Formula; Symmetry; Case; Functional; Remark; net spin moment [μB per atom]; experimental value
CuCa₂F₈; C2/m; -; GAM; -; 0.1; -
CrNb₄N₅; I4/m; (100) facet, 13.7 Å film; r²SCAN; -; 0.3; -
Pd₂PtCo₃; -; (100) surface slab, about 11 Å thick (on the ordered crystal's own axes), with Cu for the outermost Pd; r²SCAN; -; 1.1; -
Ga₂Fe₃; R3̄m; (101̄1) facet, 16.7 Å film; GGA-PBEsol; -; 1.1; -
Fe₂MnGe; F4̄3m; -; GGA-PBEsol; -; 0.8; Fe2MnGe (hexagonal DO19, P63/mmc): saturation moment per atom = 1.255 μB (5 K, vibrating sample magnetometry)
GaRhVTi; F4̄3m; (110) facet, 10.8 Å film; r²SCAN; -; 0.8; -
Ti₂V₂O₇; P1̄; (010) facet, 5.0 Å film; HSE06; -; 0.4; -
IrFe₂; C2/m; (110) facet, 5.3 Å film; HISS; -; 2.6; -
NiPd₃Co₂; P3m1; (112̄0) facet, 3.9 Å film; r²SCAN; -; 1.0; -
PdNi₅CoSb; I2₁2₁2₁; -; GGA-PBEsol; -; 0.5; -
GaAl₃Ni₂Co₂Ir₄Hf₄; Fmm2; -; GGA-PBEsol; -; 0.1; -
GdZnPO; R-3m; (11-20) surface, 3.9 Å film; GGA-PBEsol; -; 1.8; -
GdPt2In; P63/mmc; (10-10) surface, 7.9 Å film; GGA-PBEsol; -; 1.8; -
TlDy; Pm3̄m; -; HSEsol; -; 2.5; -
FeCo4Al3; P4/mmm; (110) surface, 4.0 Å film; GGA-PBEsol; -; 0.7; -
TlCdCrCl6; P312; (11-20) surface, 9.7 Å film; HSE06; -; 0.3; -
Al₈NiCoPt₂Ru₄; I4/mmm; -; PBEsol+SOC; -; 0.0; -
Ni₈Zr; I4/mmm; -; GGA-PBEsol; -; 0.2; -
Bi₄Mg₂EuSr; Cmcm; -; r²SCAN; -; 0.9; -
Al₂CoIr; P4/mmm; -; GGA-PBEsol; -; 0.1; -
pyroxene-type FeGeO₃; -; (001) facet, 7.5 Å film; r2SCAN+rVV10; -; 0.8; -
AlFeCu₂O₄; P3̄m1; (112̄0) facet, 5.6 Å film; GGA-PBEsol; -; 0.4; -
Ni₈Sb; I4/mmm; (001) facet, 7.2 Å film; r²SCAN; doubtful; 0.5; -
SnBi₂FeO₆; P2₁/c; -; r2SCAN+rVV10; -; 0.4; -